HSE06 run on RbHgTlCl6 (space group P312) finished: calculated band gap = 3.35 eV
LDA run on monoclinic HfO2 (space group P21/c, #14), (001) biaxial strain, ε = -0.75% finished: calculated band gap = 3.86 eV [measured: unstrained HfO2 (monoclinic, P21/c): band gap 5.8 eV]
HSE06 run on V12Cu3Ni (space group I4/mmm, #139) finished: calculated band gap = 0.00 eV
HSE06 run on UMn4Al8 (space group I4/mmm, #139) finished: calculated band gap = 0.00 eV
DSH run on Sc6WO12 (space group R-3, #148), (0001) biaxial strain, ε = +2.4% finished: calculated band gap = 5.44 eV
HSE06 run on V3Se (space group I-42m, #121) finished: calculated band gap = 0.00 eV
HSE06 run on ordered CdS0.25Se0.75 (space group Cmmm, #65) finished: calculated band gap = 0.46 eV
mBEEF run on Ti4CrN4 (space group I4/m) finished: calculated band gap = 0.00 eV
HSE06 run on IrSbSe (space group P21/c) finished: calculated band gap = 0.88 eV
QSGW run on AlNbO4 (space group Cmcm, #63), constrained to the AlVO4 lattice finished: calculated band gap = 6.78 eV
WC run on Y2HfZrZn12 (space group P-6m2, #187) finished: calculated band gap = 0.00 eV
HISS run on Fe3B (space group I-42m, #121), (001) biaxial strain, ε = -3% finished: calculated band gap = 0.00 eV
r2SCAN run on spinel CdAl2O4, pressurized to 4 GPa finished: calculated band gap = 3.51 eV
LDA run on C18Br6 (space group Fdd2), at 3 GPa finished: calculated band gap = 1.05 eV
HSE06 run on SrPb2Br6 (space group R-3m, #166) finished: calculated band gap = 3.33 eV
LAK run on gurimite (Ba3V2O8) finished: calculated band gap = 4.21 eV [measured: band gap 3.8 eV (powder, diffuse reflectance)]
HSE06 run on HgMg4Se2Te3 (space group R3m, #160), uniaxially strained by +0.8% along [11-20] finished: calculated band gap = 1.53 eV
DD-r2SCANH run on CsB3S5 (space group P1, #1) finished: calculated band gap = 4.45 eV
OFR2 run on Sr2BiNbO6 (space group C2/m, #12), constrained to the Ba2BiNbO6 lattice finished: calculated band gap = 2.08 eV
r2SCAN+SOC run on CaScAu (space group P-62m, #189) finished: calculated band gap = 0.00 eV
DD-r2SCANH run on SnCl3F3Si (space group C2/m, #12) finished: calculated band gap = 6.56 eV
r2SCAN+D3(BJ) run on C16H12N2O8PtS4 (space group P-1, #2), pressurized to 4 GPa finished: calculated band gap = 1.14 eV
HSE06 run on Li8SnPbO8 (space group Amm2, #38) finished: calculated band gap = 3.58 eV
r2SCAN+D3(BJ) run on C6H11NS5 (space group P1, #1) finished: calculated band gap = 2.24 eV
r2SCAN run on Zr2AgAuCd4 (space group Amm2, #38) finished: calculated band gap = 0.00 eV
HSE06 run on Ag8InSn2 (space group C2/m, #12) finished: calculated band gap = 0.00 eV
HSE06+D3(BJ) run on Fe2WMoS8 (space group Imm2, #44) finished: calculated band gap = 0.00 eV
r2SCAN run on MoRh (space group P4/mmm, #123), (001) biaxial strain, ε = -1.6% finished: calculated band gap = 0.00 eV [measured: unstrained MoRh (phase not stated): band gap 0 eV (a metal, no gap)]
GW (G0W0 from r2SCAN) run on ordered Cd0.75Zn0.25S (space group R-3m, #166), pressurized to 8 GPa finished: calculated band gap = 1.09 eV
PBE0 run on InGa3PSb3 (space group Amm2, #38) finished: calculated band gap = 1.25 eV
LDA run on L12 TiAl3 (space group Pm-3m, #221), (001) biaxial strain, ε = -1.5% finished: calculated band gap = 0.00 eV [measured: unstrained TiAl3 (phase not stated): band gap 0 eV (metallic, no gap)]
HSE06 run on Pb9Sb8S21 (space group C2/c), +3.38% shear strain between [100] and [010] finished: calculated band gap = 2.16 eV [measured: unstrained Pb9Sb8S21 (C2/c): band gap 1.5 eV (powder, diffuse reflectance absorption edge)]